First-principles data

Task: estimate the DFT (r2SCAN) result for the (100) face of tetragonal Ta1 Ti8 [I4/mmm, no. 139] (film 8.7 angstroms in thickness).
Answer: theoretical band gap 0.00 eV

Q: What does PET-OMat-S (machine-learned potential) give for monoclinic Ba2 Ge1 Te4 [P21/m, no. 11]?
A: The bulk modulus is 20 GPa.

Task: estimate the DFT (r2SCAN) result for antimony-site cadmium in orthorhombic Ni2 Sb1 Sn1 [Pmmn, no. 59] (sublattice concentration 1/8).
Answer: density of states within about 0.4 eV of the Fermi level 0.468 states/eV per atom

Q: What does PBEsol+DMFT give for triclinic manganese tungstate (MnWO4) [P-1, no. 2]?
A: The largest lasting moment of a d shell in the paramagnet is 4.764 μB and the largest instantaneous moment of a d shell is 4.789 μB.

Q: What does SevenNet-l3i5 (machine-learned potential) give for the (10-10) face of trigonal Hf1 Mg2 Pt3 [P-3m1, no. 164] (film 7.9 angstroms in thickness)?
A: The surface energy is 1.17 J/m².

Q: What does DFT (PBEsol) give for the (100) face of tetragonal As2 Ga4 In1 Sb3 [I-4m2, no. 119] (film 8.5 angstroms in thickness)?
A: The surface energy is 0.52 J/m².

Task: estimate the r²SCAN+rVV10 result for a neutral Co vacancy in HCoO2 [R-3m] (64-atom cell) (remark: doubtful: the cell's symmetry or starting geometry may have kept it from a lower structure).
Answer: largest spin moment on one atom 0.272 μB

Task: estimate the rVV10 result for a sheet of Hf4ZrS4Se6 [Cm] (1 layer).
Answer: electron affinity 5.19 eV

Task: estimate the DFT (PBEsol) result for the (10-10) face of hexagonal Au1 Ba1 Mg1 [P-62m, no. 189] (film 14.0 angstroms in thickness).
Answer: work function 2.33 eV

Task: estimate the DFT (r2SCAN) result for sodium-site lead in monoclinic Na2 O4 Rb2 Th1 [C2/m, no. 12] (sublattice concentration 1/6).
Answer: lattice constant a 13.29 Å, lattice constant b 3.710 Å, lattice constant c 9.155 Å, mean distance from the doped site to its 4 nearest neighbours 2.362 Å and change in volume per atom 3.218 %

Task: estimate the DFT-LDA result for a neutral vacancy on the iridium sublattice in rhombohedral Al4 Ir1 Ni2 Ru1 [R-3m, no. 166] (calculated in a cell of 32 atoms).
Answer: density of states within about 0.4 eV of the Fermi level 0.411 states/eV per atom

Q: What does DFT (PBEsol) give for the (110) face of tetragonal Ge1 In2 S1 Te2 [I4mm, no. 107] (film 8.9 angstroms in thickness) (remark: doubtful: the cell's symmetry or starting geometry may have kept it from a lower structure)?
A: The work function is 4.36 eV.

Task: estimate the PBE0@PBE result for the (11-20) face of trigonal Be1 Mg1 Se2 [P3m1, no. 156] (film 11.6 angstroms in thickness).
Answer: theoretical smallest direct gap 4.592 eV

Q: What does DFT (PBEsol) give for hexagonal Ge1 Pd1 Ti1 [P63mc, no. 186]?
A: The formation energy is -0.70 eV per atom.

Task: estimate the SG4 result for the (11-20) face of trigonal Cl6 Na1 Rb2 Rh1 [P-3m1, no. 164] (film 10.4 angstroms in thickness).
Answer: theoretical smallest direct gap 1.480 eV

Task: estimate the hybrid DFT (HSE06) result for hexagonal Au1 Mg1 Sc1 [P-62m, no. 189].
Answer: density of states within about 0.4 eV of the Fermi level 0.657 states/eV per atom

Task: estimate the DFT-LDA result for a neutral vacancy on the selenium sublattice (3-fold site) in a sheet of Sc1 Se2 (calculated in a cell of 36 atoms).
Answer: ionization energy 6.04 eV

Task: estimate the r²SCAN+D3(BJ) result for Ge substituting for Si in SrZnSi [P63/mmc] (1 in 8).
Answer: substitution energy -0.34 eV

Task: estimate the SevenNet-0+D3(BJ) (machine-learned potential) result for orthorhombic zirconium molybdate.
Answer: volume 18.7 Å³ per atom
Experiment gives ZrMo2O8 (Pmn21) a volume of 17.87 Å³/atom (diffraction).

Q: What does PET-MAD-S 1.6 (machine-learned potential) give for the (10-11) face of rhombohedral Ag1 Rh2 Sn4 [R-3m, no. 166] (film 10.9 angstroms in thickness)?
A: The surface energy is 0.85 J/m².

Q: What does DFT (r2SCAN) give for orthorhombic Al4 Mg1 O8 Zn1 [Amm2, no. 38]?
A: The energy of mixing from MgAl2O4 and ZnAl2O4 in the Cmcm structure is -0.033 meV/atom.

Q: What does HSE12 give for the (100) face of monoclinic Cr1 I3 Rb1 [C2/m, no. 12] (film 13.6 angstroms in thickness) (remark: doubtful: it includes the strain energy of another functional's geometry)?
A: The surface energy is 0.11 J/m².

Q: What does optB86b-vdW give for a neutral vacancy on the tungsten sublattice in trigonal In1 O8 Sc1 W2 [P-3m1, no. 164] (calculated in a cell of 36 atoms) (remark: doubtful: the result may owe much to the strain of another method's geometry)?
A: The theoretical widest gap near the Fermi level is 2.763 eV and the theoretical gap between filled and empty levels is 2.763 eV.

Q: What does HSE06+D3(BJ) give for an ultrathin sheet of monoclinic Se6 Ti2 V1 [C2/m, no. 12] (2-layer) (remark: doubtful)?
A: The work function is 6.03 eV.